β-BaCu2S2: calculated and measured properties

Lattice thermal conductivity at 300 K: calculated: PBEsol 1.846 W/(m K); PET-OMat-S+D3(BJ) (machine-learned potential) 2.063 W/(m K) | measured: 0.86 W/(m K) (thermal conductivity, polycrystal, 295 K, laser flash); 0.6 W/(m K) (thermal conductivity, polycrystal, 295 K, total thermal conductivity)
Lattice constant a: calculated: r2SCAN 3.888 Å; PBEsol 3.84 Å | measured: 3.91 Å